DFT results

Compound, Symmetry, System, Functional, Calculated band gap [eV], observed
A15 trivanadium silicide, "Pm-3n, #223", "-3% [110] uniaxial strain, lateral dimensions fixed", r2SCAN+D3(BJ)-ATM, 0.00, "unstrained V3Si (Pm-3n): band gap = 0 eV (a metal, no gap)"
KO8, I4mm, -, HISS, 0.00, -
CsRb2RhF6, "R-3, #148", -, LDA, 2.22, -
rhombohedral aluminum carbide, -, -, HSE06, 2.16, "band gap = 2.3 eV (single crystal, optical absorption)"
ZnSiSbAs, I212121, -, PBEsol, 0.31, -
Al6N2P3As, P3m1, on the lattice of Ga6N2P3As, HSE03, 0.19, -
Ga2BP3, "P3m1, #156", uniaxially strained by -1.2% along [0001], r²SCAN, 1.10, -
RhPdZnAl, "P4mm, #99", uniaxially strained by +3% along [110], r²SCAN, 0.00, -
CaAl2Se4, "I-4, #82", -, HSE06, 4.04, -
β-gallium(III) selenide, "Cc, #9", -, HSE06, 2.10, "band gap = 1.98 eV (β, 300 K, electrical)"
Tl2AlH5, "P4/mmm, #123", -, GW (G0W0@r2SCAN), 2.19, -
Ti4Zr, "I4/m, #87", -, HISS, 0.00, -
Ni5In, "P-62m, #189", with the lattice vectors of Cu5In, r²SCAN, 0.00, -
TaNbRu4Rh2, P4/mmm, -, BEEF-vdW, 0.00, -
Ta4NiAl, "I422, #97", with the lattice vectors of Zr4NiAl, LDA, 0.00, -
ZrSn2S2Se4, "C2/m, #12", at 1 gigapascals, HSE06+D3(BJ), 0.75, -
Mg3HgS4, "Cmmm, #65", -, HISS, 1.59, -
K2NaInI4, "P2/m, #10", "+1.5% [010] uniaxial strain, lateral dimensions fixed", HISS+SOC, 3.57, -
Pd2Cd3, "P-3m1, #164", -, HISS, 0.00, -
Ba2CdO3, Immm, -, MN12-SX, 3.17, -
L12 Pt3Sn, -, (001) in-plane biaxial strain of -1%, WC, 0.00, -
PdAu, "C2/m, #12", -, HSE06, 0.00, -
sodium antimonite, "C2/c, #15", -, TASK, 2.41, -
AuGaS2, "I-42d, #122", with the lattice vectors of AgGaS2, HSE06, 0.96, -
In2GaAl2As5, R3m, -, HSE06, 1.00, -
CuPt2NiAl4, "Cmmm, #65", -, HSE06, 0.00, -
Cu2GaSi, P4/mmm, on the lattice of Ni2GaSi, r²SCAN, 0.00, -
MgHgTeSe, "Cm, #8", -, r2SCANh, 1.43, -
LaV2Si2C, "P4/mmm, #123", -, rVV10, 0.00, -
silicon carbide, "I212121, #24", "+1% (001) biaxial strain, out-of-plane dimension fixed", r²SCAN, 0.00, unstrained SiC (phase not stated): band gap = 3.0 eV (298 K)
PdNiSn4, R-3m, -, PBEsol, 0.00, -
Sn2Ge3S2Se3, "R3m, #160", "-2.25% [0001] uniaxial strain, lateral dimensions fixed", HSE06, 0.29, -